When C20H12F2N4O4 (C2/c) (+1% biaxial strain in the (100) plane) is calculated with rVV10, the cell volume per atom is 10 A^3/atom.
When Ge4S2SeTe (R3m, rhombohedral) (R3m order with 20% unlike pairs) is calculated with PBEsol (remark: doubtful: it relaxed to a cell whose proportions differ from the given one's by over 8%), the cell volume per atom is 22 A^3/atom.
We ran MEAM (force field) on Fe4CoNi3 (P4mm, tetragonal) (+3% biaxial strain in the (100) plane) and found that its cell volume per atom is 12 A^3/atom.
When WMn2GaB4 (Pmmm) is calculated with BEEF-vdW, the cell volume per atom is 9 A^3/atom.
We ran r2SCAN+rVV10 on Hf3Ni4 (I4/mmm) and found that its cell volume per atom is 15 A^3/atom.
When antifluorite Be2C is calculated with AFQMC, the cell volume per atom is 7 A^3/atom. When it is measured, the volume is 6.77 Å³/atom (diffraction).
We ran r2SCAN on TaW8 (I4/mmm) and found that its cell volume per atom is 16 A^3/atom.
We ran WC on FeSn2 (I4/mcm, tetragonal) (-0.8% biaxial strain in the (001) plane) and found that its cell volume per atom is 18 A^3/atom. When unstrained FeSn2 (I4/mcm) is measured, the volume is 18.92 Å³/atom (295 K, diffraction).
When Pb2Mg2SSe3 (P4mm, tetragonal) (+1.5% biaxial strain in the (110) plane) is calculated with r2SCAN, the cell volume per atom is 25 A^3/atom.
We ran BLYP on PdCu (R-3m) (at 3 GPa) and found that its cell volume per atom is 14 A^3/atom. In the lab, PdCu (Pm-3m) at ambient pressure shows a volume of 13.34 Å³/atom (diffraction).
We ran SevenNet-l3i5+D3(BJ) (machine-learned potential) on KBrI6 (C2/m, monoclinic) and found that its cell volume per atom is 44 A^3/atom.
We ran HSE06 on ZrPo (P63/mmc, hexagonal) (+1.5% uniaxial strain along [1-100]) and found that its cell volume per atom is 26 A^3/atom. Experimentally, unstrained ZrPo (P63/mmc) has a volume of 24.30 Å³/atom (diffraction).